{"compound": "ordered GaSe0.5S0.5", "space_group": "P63mc", "system": "+1.5% isotropic strain within the (0001) plane", "method": "PBE+D3(BJ)", "strain perpendicular to the (0001) plane [%]": -0.801}
{"compound": "AlYN2", "space_group": "P4/mmm", "system": "using the YScN2 cell parameters", "method": "DFT (PBE)", "elastic stiffness c44 [GPa]": 130.3}
{"compound": "SnNbBa2O6", "space_group": "P4/mmm", "method": "DFT (PBEsol)", "near-Fermi-level density of states (DOS, window half-width ≈ 0.2 eV) [states/eV per atom]": 0.071}
{"compound": "Y2GeSiO7", "space_group": "C2/m", "system": "-3% strain along the [100] axis, no transverse cell relaxation", "method": "DFT (PBEsol)", "theoretical band gap E_g [eV]": 4.50}
{"compound": "SnSeTe", "system": "free-standing 2D crystal", "method": "DFT (PBE)", "mean nearest-neighbour (NN) spacing [Å]": 2.900, "thickness between the outermost atoms [Å]": 4.066, "lattice constant a [Å]": 3.749, "mean distance between the tin site and the 6 closest atoms [Å]": 2.981}
{"compound": "MoZrCN", "space_group": "R3m", "method": "DFT (PBE)", "V/N [Å³/atom]": 11.3}
{"compound": "Ruddlesden-Popper Zr2Ba3S7", "space_group": "I4/mmm", "system": "(001)-plane biaxial strain: -2.4%, cell clamped out of plane", "method": "HSEsol", "theoretical E_g^dir [eV]": 1.405, "experiment": "unstrained Zr2Ba3S7 (P42/mnm): band gap = 1.28 eV (single crystal, 295 K, photoluminescence peak)"}
{"compound": "ordered NiGe0.125Si0.875", "space_group": "Pm", "method": "GFN1-xTB (tight binding)", "remark": "doubtful: it relaxed to a cell whose proportions differ from the given one's by over 8%", "V/N [Å³/atom]": 13.9}